Compound  Space group  Method  Result  experimental value
Co₃NiTa₂  #166  r2SCAN  maximum atomic magnetic moment μ_max 1.62 Bohr magnetons; net magnetization 0.80 T; magnitude of the spin polarisation P at the Fermi energy 4 %; energy of the lowest non-ferromagnetic order relative to the ferromagnetic state 16 meV per magnetic atom  -
FeBr2  Pnma  r2SCAN+U+rVV10  maximum atomic magnetic moment μ_max 3.62 Bohr magnetons; net magnetization 0.00 T; energy of the lowest non-ferromagnetic order relative to the ferromagnetic state -21 meV per magnetic atom  FeBr2 (CdI2 type, P-3m1): ordered moment = 4.4 μB (for Fe, extrapolated to 0 K); FeBr2 (P-3m1): saturation moment per atom = 1.416 μB (in a saturating field, 4.2 K, magnetization above the metamagnetic transition at 3.15 T)